Within r2SCAN+D3(BJ)-ATM, K2TlTaSe4 (I-42m) is found to have a computed band gap of 2.41 eV.
Ir8PdPt (No. 83) was studied in AM05, where its computed band gap equals 0.00 eV.
As measured, Ga0.6In0.4Sb (alloy, F-43m) has a band gap of 0.4 eV (polycrystal, 300 K, electrical and optical). In2Ga3Sb5 (I-4m2) was studied in r2SCAN meta-GGA (remark: doubtful: the gap is so narrow that the bands may be crossed or inverted), where its computed band gap equals 0.12 eV.
Experiment gives HgI (I4/mmm) a band gap of 2.37 eV (at 300 K, by optical absorption, on a single crystal). HgI (No. 139) was studied in evGW0@r2SCAN, where its computed band gap equals 2.07 eV.
Pd2Cu2InSn (I4mm) was studied in PBEsol+SOC, where its computed band gap equals 0.00 eV.
Within HSE06 hybrid DFT, Sc2C (No. 141) (remark: doubtful) is found to have a computed band gap of 0.36 eV.
As measured, unstrained TaNO (P21/c) has a band gap of 2.5 eV. Within HSE06 hybrid DFT, beta-TaNO (P21/c) (+1% biaxial strain in the (001) plane) is found to have a computed band gap of 3.07 eV.
Within HSE06 hybrid DFT, CdZn2SeTeS (No. 8) is found to have a computed band gap of 1.43 eV.
MgAl2O4 spinel (No. 227) (-3% biaxial strain in the (110) plane) was studied in rMGGAC, where its computed band gap equals 6.68 eV.
Zr2TaRu6Sn3 (No. 65) was studied in HSE12s, where its computed band gap equals 0.00 eV.
In the lab, BP (phase not stated) shows a band gap of 2.1 eV (approximate value). Within DD-r2SCANH, wurtzite BP (P63mc) is found to have a computed band gap of 1.74 eV.
MgBeGe2P4 (I-4) (on the lattice of MgBeSn2P4) was studied in HSEsol, where its computed band gap equals 1.57 eV.